At the r²SCAN level, CaZn3SSe3 (space group P3m1) (remark: without LO-TO splitting) shows a maximum zone-center phonon frequency (no LO-TO splitting) of 324 cm⁻¹. According to GGA-PBEsol, VTa$_2$Si$_2$ (space group P4/mbm) (remark: without LO-TO splitting) has a maximum zone-center phonon frequency (no LO-TO splitting) of 501 cm⁻¹. According to r²SCAN, Ag2HgGaF6 (space group C2/m) (remark: without LO-TO splitting) has a maximum zone-center phonon frequency (no LO-TO splitting) of 533 cm⁻¹. According to HSE, SrZnP (space group C2/m) (remark: without LO-TO splitting) has a maximum zone-center phonon frequency (no LO-TO splitting) of 256 cm⁻¹. At the GGA-PBEsol level, Ge2SSe (space group R-3m) (remark: without LO-TO splitting) shows a maximum zone-center phonon frequency (no LO-TO splitting) of 199 cm⁻¹. According to GGA-PBEsol, K2HgTe2 (space group I4/mmm) (remark: without LO-TO splitting) has a maximum zone-center phonon frequency (no LO-TO splitting) of 208 cm⁻¹. According to rVV10, V$_2$S$_5$ (space group P2$_1$/m) (+0.5% equibiaxial strain in (001)) (remark: without LO-TO splitting) has a maximum zone-center phonon frequency (no LO-TO splitting) of 530 cm⁻¹. At the PET-OMat-S (machine-learned potential) level, Pb$_2$Mn$_2$Y (space group I4/mmm) (remark: not the ground state; without LO-TO splitting) shows a maximum zone-center phonon frequency (no LO-TO splitting) of 185 cm⁻¹. At the PET-OMAD-S (machine-learned potential) level, Al$_2$AsSb (space group P$\bar{4}$m2) (remark: without LO-TO splitting) shows a maximum zone-center phonon frequency (no LO-TO splitting) of 349 cm⁻¹. At the HSE level, antiperovskite La3InO (space group Pm-3m) (at 1.5 GPa) (remark: without LO-TO splitting) shows a maximum zone-center phonon frequency (no LO-TO splitting) of 353 cm⁻¹. At the GGA-PBEsol level, MoSiSb (space group P4/nmm) (remark: without LO-TO splitting) shows a maximum zone-center phonon frequency (no LO-TO splitting) of 383 cm⁻¹. According to GGA-PBEsol, SnZnZrMg (space group Pmmm) (remark: without LO-TO splitting) has a maximum zone-center phonon frequency (no LO-TO splitting) of 301 cm⁻¹. At the GGA-PBEsol level, Ta8Au (space group I4/mmm) (remark: without LO-TO splitting) shows a maximum zone-center phonon frequency (no LO-TO splitting) of 182 cm⁻¹. According to HSE12s+SOC, LiCu (space group Pm$\bar{3}$m) (lattice parameters set to PdLi values) (remark: without LO-TO splitting) has a maximum zone-center phonon frequency (no LO-TO splitting) of 357 cm⁻¹. According to r²SCAN, cubic TaKO$_3$ (sheared by +5.4% between the [001] and [110] axes) (remark: without LO-TO splitting) has a maximum zone-center phonon frequency (no LO-TO splitting) of 555 cm⁻¹. In experiments on unstrained TaKO3 (cubic perovskite, Pm-3m), the highest zone-centre phonon is 838 cm⁻¹ (232 K, infrared reflectance). At the HSE level, CuAuNi$_2$ (space group P4/mmm) (remark: doubtful; without LO-TO splitting) shows a maximum zone-center phonon frequency (no LO-TO splitting) of 211 cm⁻¹. According to GGA-PBEsol, Sn$_2$CdMgSb$_4$ (space group I$\bar{4}$) (remark: without LO-TO splitting) has a maximum zone-center phonon frequency (no LO-TO splitting) of 254 cm⁻¹. At the r²SCAN level, Zn$_3$Cd$_2$S$_2$Se$_3$ (space group Imm2) (-0.75% strain applied along the [010] axis) (remark: without LO-TO splitting) shows a maximum zone-center phonon frequency (no LO-TO splitting) of 303 cm⁻¹. According to GGA-PBEsol, SiGe (space group R$\bar{3}$m) (remark: without LO-TO splitting) has a maximum zone-center phonon frequency (no LO-TO splitting) of 481 cm⁻¹. In experiments on Si0.5Ge0.5 (diamond-type random alloy, Fd-3m), the highest zone-centre phonon is 490 cm⁻¹ (film, 300 K, Raman scattering). At the rVV10 level, SnTiZrS$_6$ (space group P3m1) (-1% strain applied along the [11$\bar{2}$0] axis) (remark: without LO-TO splitting) shows a maximum zone-center phonon frequency (no LO-TO splitting) of 351 cm⁻¹. At the PET-MAD-S 1.6 (machine-learned potential) level, Mo$_2$CaBaN$_2$ (space group P$\bar{4}$m2) (remark: without LO-TO splitting) shows a maximum zone-center phonon frequency (no LO-TO splitting) of 415 cm⁻¹. At the B1WC level, TiZnN$_2$ (space group P3m1) (remark: without LO-TO splitting) shows a maximum zone-center phonon frequency (no LO-TO splitting) of 730 cm⁻¹. According to B3LYP, ilmenite TiNiO$_3$ (-1% strain applied along the [0001] axis) (remark: not the ground state; without LO-TO splitting) has a maximum zone-center phonon frequency (no LO-TO splitting) of 709 cm⁻¹. When unstrained TiNiO3 (R-3) is measured, the highest zone-centre phonon is 705 cm⁻¹ (powder, Raman spectroscopy). According to GGA-PBEsol, Al$_2$InN$_3$ (space group Cc) (lattice parameters set to GaAl$_2$N$_3$ values) (remark: without LO-TO splitting) has a maximum zone-center phonon frequency (no LO-TO splitting) of 832 cm⁻¹. At the PET-OMAD-S (machine-learned potential) level, Zn$_3$LiPt$_2$Zr$_3$ (space group P$\bar{6}$2m) (remark: without LO-TO splitting) shows a maximum zone-center phonon frequency (no LO-TO splitting) of 445 cm⁻¹. At the SOGGA11 level, BiCdO$_2$I (space group I4mm) (remark: without LO-TO splitting) shows a maximum zone-center phonon frequency (no LO-TO splitting) of 440 cm⁻¹. At the PET-OMat-S (machine-learned potential) level, In4Al2AsSb5 (space group P3m1) (+2% biaxial strain in the (0001) plane) (remark: without LO-TO splitting) shows a maximum zone-center phonon frequency (no LO-TO splitting) of 298 cm⁻¹. According to MACE-MPA-0 (machine-learned potential), Rb$_2$SBr$_4$I$_2$ (space group C2/m) (remark: without LO-TO splitting) has a maximum zone-center phonon frequency (no LO-TO splitting) of 250 cm⁻¹. According to PET-OMat-S (machine-learned potential), SnPd$_2$La (space group R$\bar{3}$m) (remark: without LO-TO splitting) has a maximum zone-center phonon frequency (no LO-TO splitting) of 167 cm⁻¹. According to r²SCAN, ZnTiO3 (space group P-1) (-1% biaxial strain in the (001) plane) (remark: without LO-TO splitting) has a maximum zone-center phonon frequency (no LO-TO splitting) of 851 cm⁻¹. At the GGA-PBEsol level, Cs$_2$H$_2$FCl$_3$ (space group Fmm2) (+2.4% strain along the [100] axis, no transverse cell relaxation) (remark: without LO-TO splitting) shows a maximum zone-center phonon frequency (no LO-TO splitting) of 2619 cm⁻¹. According to HISS, TlSbF$_4$ (space group C2) (+2% equibiaxial strain in (001)) (remark: without LO-TO splitting) has a maximum zone-center phonon frequency (no LO-TO splitting) of 555 cm⁻¹.